Computed values

KCa2BiO5 [Immm] / HSE06 (remark: doubtful: two programs disagree under PBEsol) / theoretical band gap 2.99 eV
ZnSiO3 [R3c] / M11 / theoretical band gap 12.41 eV
Ga2NSb [P3m1], +4.5% shear strain between [1-100] and [0001] / LDA / theoretical band gap 0.00 eV
As2BIn3N2 [Pmm2] / LDA / theoretical band gap 0.00 eV
FeSi-type CoGe, -2.4% equibiaxial strain in (001) / vdW-DF2 / theoretical band gap 0.00 eV [lab value: unstrained CoGe (P213): band gap 0 eV (metallic, no gap)]
Co4Fe2MnPt2 [P3m1] / HSE06 / theoretical band gap 0.00 eV
HfO2 [Fm-3m], constrained to the AmO2 lattice / HSE06 / theoretical band gap 4.85 eV [lab value: unstrained HfO2 (P21/c): band gap 5.9 eV]
AlCsF4 [P4/mbm], constrained to the RbAlF4 lattice / HSE06@PBE / theoretical band gap 9.81 eV
HgNa2SSe3Si [Cm] / r2SCAN / theoretical band gap 1.00 eV
PdPt4Ni3 [I4/mmm], +1.5% biaxial strain in the (110) plane, other dimensions held / r2SCAN / theoretical band gap 0.00 eV
CaMg5Se6 [C2/m], +1.6% equibiaxial strain in (100) / GLLB-SC / theoretical band gap 4.19 eV
CaZn7O12 [Im-3], +3% biaxial strain in the (001) plane, other dimensions held / vdW-DF2 / theoretical band gap 0.00 eV